DFT results

| Crystal | Space group | measured | Method | Remark | Result |
|---|---|---|---|---|---|
| Eu2HBr4 | R-3m | - | r²SCAN | - | highest magnetic moment on any atom 6.94 Bohr magnetons; net magnetization 0.81 T; min(E_non-FM) − E_FM 2 meV per magnetic atom |
| Ba4CoTi3O11 | I4mm | - | r²SCAN | - | highest magnetic moment on any atom 2.44 Bohr magnetons; net magnetization 0.00 T; min(E_non-FM) − E_FM -10 meV per magnetic atom |
| Sm₂NiIrO₆ double perovskite | - | - | HSE | 4f moments left out | highest magnetic moment on any atom 1.70 Bohr magnetons; net magnetization 0.30 T; min(E_non-FM) − E_FM 5 meV per magnetic atom |
| Cl1 F5 Ti1 V1 | P1 | - | r2SCAN+U | - | highest magnetic moment on any atom 2.15 Bohr magnetons; net magnetization 0.31 T; min(E_non-FM) − E_FM 9.6 meV per magnetic atom |
| Co4 Sc3 Si8 Zr5 | Pmm2 | - | r²SCAN | the magnetic order is undecided | highest magnetic moment on any atom 0.61 Bohr magnetons; net magnetization 0.07 T; magnitude of the spin polarisation of the Fermi-level density of states 14 %; min(E_non-FM) − E_FM 2 meV per magnetic atom |
| Au1 F5 Mn1 | Cm | - | r2SCAN+U | - | highest magnetic moment on any atom 3.85 Bohr magnetons; net magnetization 0.00 T; min(E_non-FM) − E_FM -20 meV per magnetic atom |
| Cl6 Ru1 Tc1 | P-31m | - | r2SCAN+rVV10 | - | highest magnetic moment on any atom 1.78 Bohr magnetons; net magnetization 0.00 T; min(E_non-FM) − E_FM -120.6 meV per magnetic atom |
| Fe1 H1 O2 | Cm | Fe1 H1 O2 (Pnma): ordered moment 3.8 μB (powder, for Fe, quoted from Bocquet and Kennedy); Fe1 H1 O2 (α, goethite, Pnma): saturation magnetisation 0.0025 T (298 K, approximate, weak ferromagnetism of antiferromagnet) | r2SCAN+U | - | highest magnetic moment on any atom 3.97 Bohr magnetons; net magnetization 0.24 T; min(E_non-FM) − E_FM -119 meV per magnetic atom |
| Co1 F6 Mn2 | C2/c | - | r2SCAN+U | - | highest magnetic moment on any atom 4.38 Bohr magnetons; net magnetization 0.82 T; min(E_non-FM) − E_FM -12.5 meV per magnetic atom |
| rodolicoite (FePO₄) | - | FePO4 (Pnma): ordered moment 4.15 μB (for Fe, at 2 K, by neutron diffraction, on a powder) | r²SCAN | - | highest magnetic moment on any atom 3.76 Bohr magnetons; net magnetization 0.00 T; min(E_non-FM) − E_FM -24 meV per magnetic atom |
| GdRh2Si | Cmcm | - | r²SCAN | - | highest magnetic moment on any atom 7.05 Bohr magnetons; net magnetization 0.00 T; magnitude of the spin polarisation of the Fermi-level density of states 0.0 %; min(E_non-FM) − E_FM -5 meV per magnetic atom |
| Co5 O8 | C2 | - | r2SCAN+U | - | highest magnetic moment on any atom 2.45 Bohr magnetons; net magnetization 0.00 T; min(E_non-FM) − E_FM -7 meV per magnetic atom |
| Ni1 O5 P1 V1 | C2/c | - | r2SCAN+U | - | highest magnetic moment on any atom 1.72 Bohr magnetons; net magnetization 0.53 T; min(E_non-FM) − E_FM 3 meV per magnetic atom |
| Cl4 I2 Mn1 Tc1 | C2 | - | r2SCAN+U | - | highest magnetic moment on any atom 4.46 Bohr magnetons; net magnetization 0.00 T; min(E_non-FM) − E_FM -15 meV per magnetic atom |
| MgMnPb | P4/nmm | - | r²SCAN | - | highest magnetic moment on any atom 4.03 Bohr magnetons; net magnetization 0.00 T; magnitude of the spin polarisation of the Fermi-level density of states 0.0 %; min(E_non-FM) − E_FM -12 meV per magnetic atom |
| Li5 Ni13 O18 | I4₁/amd | - | r2SCAN+U | the magnetic order is undecided | highest magnetic moment on any atom 1.53 Bohr magnetons; net magnetization 0.29 T; magnitude of the spin polarisation of the Fermi-level density of states 12 %; min(E_non-FM) − E_FM -11 meV per magnetic atom |
| Ca1 Mn1 O4 | I4₁/amd | - | r²SCAN | - | highest magnetic moment on any atom 0.82 Bohr magnetons; net magnetization 0.14 T; magnitude of the spin polarisation of the Fermi-level density of states 100 %; min(E_non-FM) − E_FM 20 meV per magnetic atom |
| Cs2TiVCl6 | P-3m1 | - | r2SCAN+rVV10 | the magnetic order is undecided | highest magnetic moment on any atom 2.34 Bohr magnetons; net magnetization 0.00 T; min(E_non-FM) − E_FM -143 meV per magnetic atom |
| As1 La1 Mn1 O6 | P312 | - | r²SCAN | - | highest magnetic moment on any atom 2.48 Bohr magnetons; net magnetization 0.00 T; min(E_non-FM) − E_FM -3 meV per magnetic atom |
| Li1 Mn1 N1 | P4/nmm | - | r²SCAN | - | highest magnetic moment on any atom 3.37 Bohr magnetons; net magnetization 0.00 T; min(E_non-FM) − E_FM -732.5 meV per magnetic atom |
| Co1 Ir1 Re4 | Amm2 | - | r²SCAN | - | highest magnetic moment on any atom 1.13 Bohr magnetons; net magnetization 0.00 T; magnitude of the spin polarisation of the Fermi-level density of states 0.0 %; min(E_non-FM) − E_FM -8 meV per magnetic atom |
| Cu2 F1 H1 O2 | Cc | - | r²SCAN | - | highest magnetic moment on any atom 0.65 Bohr magnetons; net magnetization 0.00 T; min(E_non-FM) − E_FM -28.1 meV per magnetic atom |
| Cd1 Os1 Y6 Zn1 | Immm | - | r²SCAN | - | highest magnetic moment on any atom 0.06 Bohr magnetons; net magnetization 0.03 T; magnitude of the spin polarisation of the Fermi-level density of states 1 %; min(E_non-FM) − E_FM 2 meV per magnetic atom |
| Li5 Tl1 | F-43m | - | r²SCAN | - | highest magnetic moment on any atom 0.12 Bohr magnetons; net magnetization 0.03 T; magnitude of the spin polarisation of the Fermi-level density of states 54 %; min(E_non-FM) − E_FM 16.4 meV per magnetic atom |